With DFT (r2SCAN), we obtain for Ra2MgMoO6 (Fm-3m) an average volume per atom of 13.9 Å³/atom.

Calculations on Sr3Cr(BO3)3 (R-3) with r2SCAN+U yield an average volume per atom of 11.6 Å³/atom.

Measurements on C5H7N3O2 (P21/c) find a volume of 10.00 Å³/atom (290 K, diffraction). With r2SCAN+rVV10, we obtain for C5H7N3O2 (P21/c) an average volume per atom of 9.0 Å³/atom.

With DFT (r2SCAN), we obtain for CuCoY2 (P2_1/m, #11) an average volume per atom of 21.2 Å³/atom.

With DFT (r2SCAN), we obtain for ZnIr2Mg3Y3 (P-62m, #189) an average volume per atom of 21.0 Å³/atom.

Calculations on Al3PdSc (Pnma, #62) with DFT (r2SCAN) yield an average volume per atom of 17.6 Å³/atom.

Calculations on AlZn16Zr2 (R3m, #160) with DFT (r2SCAN) yield an average volume per atom of 14.8 Å³/atom.

Calculations on VTlRb2OF5 (I4mm, #107) with r2SCAN+U yield an average volume per atom of 18.4 Å³/atom.

Calculations on RuIn3Na3O8 (R-3m, #166) with DFT (r2SCAN) yield an average volume per atom of 12.9 Å³/atom.

Calculations on ScMnNaF6 (P4_2nm, #102) with r2SCAN+U yield an average volume per atom of 13.4 Å³/atom.

Calculations on C3H2N2O3 (P2_1/c, #14) with r2SCAN+rVV10 yield an average volume per atom of 10.5 Å³/atom.

With DFT (r2SCAN), we obtain for Na2MnGe2S6 (Cc) an average volume per atom of 23.7 Å³/atom.

Calculations on Li5Mn3(PO4)4 (Pm) with r2SCAN+U yield an average volume per atom of 10.3 Å³/atom.

Calculations on ordered LaPd2In0.5Al0.5 (P-3m1, #164) with DFT (r2SCAN) yield an average volume per atom of 21.5 Å³/atom.

With DFT (r2SCAN), we obtain for Co6LaAs4 (P-6m2, #187) an average volume per atom of 14.1 Å³/atom.

With DFT (r2SCAN), we obtain for Nb4MoMn5 (P4/mmm) an average volume per atom of 14.5 Å³/atom.